Computed values

crystal; space group; functional; E_f [eV atom⁻¹]; experiment
karrooite (MgTi2O5); -; LAK; -3.3; formation enthalpy -2509 kJ/mol (298 K, NIST-JANAF thermochemical tables)
monoclinic K2Co2Ta4O13; C2/m; PBE+U; -2.8; -
hexagonal TiC; P63mc; r²SCAN; -0.5; TiC (Fm-3m): formation enthalpy -184.1 kJ/mol (298.15 K, oxygen bomb calorimetry)
Pb2SnTiO6; P4/mmm; LDA; -2.2; -
Sb2Ga2PAs3; R3m; SevenNet-0 (machine-learned potential); -0.1; -
tetragonal CsAgF2; P4/mmm; PET-MAD-S 1.6 (machine-learned potential); -1.8; -
Ni2GeSi; P21; PET-OMat-S (machine-learned potential); -0.3; -
monoclinic GeO2; C2/c; GGA-PBEsol; -1.6; GeO2 (quartz type, P3121): formation enthalpy -131.7 kcal/mol